IrMoO<sub>9</sub>W [P4mm] (at p = 6 GPa) was studied in GGA-PBEsol, where its atomic volume equals 13 Å^3/atom.
ScBa2TaO6 [P4/mmm] (P4/mmm order with 67% unlike pairs) was studied in MACE-MPA-0 (machine-learned potential), where its atomic volume equals 14 Å^3/atom.
Within PET-OMAD-S (machine-learned potential), HfN<sub>2</sub>Nb [P4/mmm] is found to have an atomic volume of 11 Å^3/atom.
Ti3Hf2C2N3 [Cm] (-4.5% biaxial strain in the (010) plane) was studied in GGA-PBEsol, where its atomic volume equals 10 Å^3/atom.
C<sub>4</sub>HfNb<sub>2</sub>Ti [C2/m] was studied in MACE-MPA-0 (machine-learned potential), where its atomic volume equals 11 Å^3/atom.
Within GGA-PBEsol, NiW3 [Fm-3m] is found to have an atomic volume of 15 Å^3/atom.
Within rVV10, BrGaS [Pmmn] is found to have an atomic volume of 24 Å^3/atom.
Ag<sub>2</sub>PdSn [Pm] was studied in SevenNet-0 (machine-learned potential), where its atomic volume equals 18 Å^3/atom.
B2 AlRu [Pm-3m] was studied in GGA-PBEsol, where its atomic volume equals 13 Å^3/atom. When it is measured, the volume is 13.39 Å³/atom (diffraction).
Within rev-vdW-DF2, Ge<sub>2</sub>I<sub>3</sub>SbTe<sub>2</sub> [Cmcm] is found to have an atomic volume of 33 Å^3/atom.
Ge<sub>2</sub>NbSi<sub>2</sub>Ti<sub>3</sub> [Pmmm] (uniaxial strain ∥ [001]: +1%) was studied in PET-OMAD-S (machine-learned potential), where its atomic volume equals 15 Å^3/atom.
Within GGA-PBE, GaN [P63/mmc] is found to have an atomic volume of 12 Å^3/atom. Experimentally, GaN (P63mc) has a volume of 11.52 Å³/atom (diffraction).
Within r²SCAN, ClF<sub>2</sub>Na<sub>3</sub> [C2/m] is found to have an atomic volume of 15 Å^3/atom.
Within CHGNet 0.3.0+D3(BJ) (machine-learned potential), W3MoS8 [P-6m2] (+2.25% biaxial strain in the (0001) plane) is found to have an atomic volume of 18 Å^3/atom.
Within GGA-PBEsol, PZT 50/50 [P4/mmm] is found to have an atomic volume of 13 Å^3/atom.
Within SCAN, IrPtSi<sub>4</sub>Ti<sub>2</sub> [Pm] (ε<sub>biax</sub> = +3% in the (100) plane) is found to have an atomic volume of 14 Å^3/atom.